Compound & Space group & Case & lab value & Functional & Remark & Result \\
\hline
HfSiC2 & P3m1 & -1% uniaxial strain along [0001] & - & DFT (PBE) & - & electron effective mass 0.31 m0 \\
trigonal Al₂Ga₃ScP₆ & P3m1, no. 156 & - & - & DFT (PBEsol) & doubtful: the cell is unstable against strain in DFT & C11 136.4 GPa; C12 53.63 GPa; C13 45.80 GPa; C33 164.4 GPa; C44 -36.51 GPa \\
monoclinic ordered Mg₀.₇₅Zn₀.₂₅O & C2/m, no. 12 & - & - & GW (G0W0@PBE) & - & theoretical bandgap energy 5.1 eV \\
rhombohedral ordered Sc₀.₈In₀.₂N & R-3m, no. 166 & - & - & DFT-LDA & - & enthalpy of formation -1.8 eV atom⁻¹ \\
monoclinic ordered CdS₀.₆Se₀.₄ & Cm, no. 8 & -3% biaxial strain in the (001) plane & - & Stillinger-Weber (force field) & - & energy difference ΔE with respect to the unstrained lattice 18.19 meV per atom; half-trace of the in-plane stress tensor (compression negative) -3.820 GPa \\
rhombohedral PbGe & R-3m, no. 166 & - & - & DFT-LDA & - & density 8.941 g/cc; avg. NN distance r_NN 2.646 angstrom; a-axis lattice constant 3.427 angstrom; lattice constant c 30.66 angstrom; ⟨d_NN⟩ (Pb site, 4-fold coordination) 3.274 angstrom \\
tetragonal MnLa₂SiO₆ & P4/mmm, no. 123 & - & - & WC & - & density of states within about 0.2 eV of the Fermi energy 0.222 states/eV per atom; spin polarization near E_F -67.22 %; max. atomic spin moment m_s 3.034 μB \\
tetragonal ordered Hf₀.₂₅Zr₀.₇₅S₂ & P4/mmm, no. 123 & at 5 GPa & - & GFN1-xTB (tight binding) & - & cell volume per atom 19 Å³ per atom \\
rhombohedral BiPbLi₂Ca₄ & R-3m, no. 166 & - & - & DFT (PBE) & doubtful & density of states within about 0.2 eV of the Fermi energy 0.513 states/eV per atom \\
tetragonal LuSi₂TaO₈ & I-4, no. 82 & +2.4% biaxial strain in the (001) plane & - & DFT (PBE) & doubtful: the k-points may have missed a band edge, or a crossing of bands & electron effective mass 4.96 m0 \\
InGaN2 & P3m1 & P3m1 order with 12% unlike pairs & - & DFT (PBE) & doubtful: it includes the strain energy of another functional's geometry & energy measured from that of the P3m1 ordering with an unlike-pair fraction of 25% -1.228 meV per atom \\
monoclinic TiK₄CO₆ & C2, no. 5 & - & - & CHGNet 0.3.0 (machine-learned potential) & doubtful; without LO-TO splitting & highest-frequency Γ mode without LO–TO splitting 1341 cm-1 \\
ZrTiN2 & R-3m & - & - & DFT (PBE) & - & density 6.383 g/cc; avg. NN distance r_NN 2.192 angstrom; a-axis lattice constant 3.138 angstrom; lattice constant c 15.29 angstrom; ⟨d_NN⟩ (Ti site, 6-fold coordination) 2.168 angstrom \\
monoclinic TiSiO₄ (titanium orthosilicate) & P2₁, no. 4 & on the lattice of SiGeO4 & - & DFT (PBEsol) & - & theoretical smallest valence-to-conduction band gap at the same k-point 4.297 eV \\
hexagonal AuScSi & P-6m2, no. 187 & -1.5% biaxial strain in the (0001) plane, other dimensions held & - & PET-MAD-S 1.6 (machine-learned potential) & - & energy difference ΔE with respect to the unstrained lattice 8.162 meV per atom; half-trace of the in-plane stress tensor (compression negative) -5.122 GPa \\
rhombohedral TiHf₂Se₆ & R-3, no. 148 & +2.4% uniaxial strain along [11-20], other dimensions held & - & vdW-DF & - & theoretical bandgap energy 0.0 eV \\
tetragonal ZnSn₂CaO₄ & P4mm, no. 99 & - & - & rev-vdW-DF2 & - & cell volume per atom 15 Å³ per atom \\
monoclinic PtTiSe₄ & C2/m, no. 12 & - & - & r2SCAN+rVV10 & - & cell volume per atom 22 Å³ per atom \\
tetragonal In₃CuAs₂Se₂ & P-4m2, no. 115 & - & - & PET-OMAD-S (machine-learned potential) & - & cell volume per atom 26 Å³ per atom \\
4H-silicon carbide & - & -2.4% biaxial strain in the (0001) plane & - & PBEsol+D3(BJ) & - & energy difference ΔE with respect to the unstrained lattice 23.69 meV per atom; half-trace of the in-plane stress tensor (compression negative) -16.08 GPa \\
trigonal LaScO₃ (lanthanum scandate) & P3m1, no. 156 & at 2 GPa & LaScO3 (Pnma) at ambient pressure: band gap 6.0 eV (onset of optical conductivity) & DFT (r2SCAN) & - & theoretical bandgap energy 4.0 eV \\
rhombohedral Ag₂ReCl₆ & R-3, no. 148 & -2.4% biaxial strain in the (0001) plane & - & HSE06@PBE & - & theoretical bandgap energy 2.2 eV \\
trigonal GaCu₂ScO₄ & P-3m1, no. 164 & - & - & DFT-LDA & - & theoretical bandgap energy 1.3 eV \\
AuTlAsCl & P3m1 & at 4 GPa & - & DFT-LDA & - & density of states within about 0.2 eV of the Fermi energy 0.686 states/eV per atom \\
tetragonal ordered HgTe₀.₅S₀.₅ & P4/mmm, no. 123 & at 1 GPa & - & DFT (PBE) & - & density of states within about 0.2 eV of the Fermi energy 0.487 states/eV per atom; Fermi velocity averaged over the Fermi surface 6.446 10⁵ m/s \\
monoclinic PtNbS₄ & P2/m, no. 10 & - & - & GFN1-xTB (tight binding) & - & cell volume per atom 16 Å³ per atom \\
orthorhombic MoTiSi₄ & F222, no. 22 & -2% uniaxial strain along [100] & - & DFT-LDA & - & density of states within about 0.2 eV of the Fermi energy 0.352 states/eV per atom \\
triclinic Ni₂Fe₇Ca₄O₁₇ & P1, no. 1 & - & - & PBE+U & - & cell volume per atom 12 Å³ per atom \\
CrTiCN & P4/mmm & -1% uniaxial strain along [100] & - & DFT (r2SCAN) & not the ground state & total magnetic moment per atom 0.7 Bohr magnetons per atom \\
tetragonal Hf₂CaBaO₆ & P4/mmm, no. 123 & on the lattice of BaPbHf2O6 & - & DFT (PBEsol) & - & avg. NN distance r_NN 2.222 angstrom; ⟨d_NN⟩ (Ca site, 12-fold coordination) 2.882 angstrom \\
trigonal SrAs₂O₆ & P-31m, no. 162 & - & - & vdW-DF & - & bulk elastic modulus 100 GPa \\
rhombohedral Be₂KBO₃F₂ & R32, no. 155 & at 20 GPa & - & DFT (PBEsol) & - & electron effective mass 3.04 m0 \\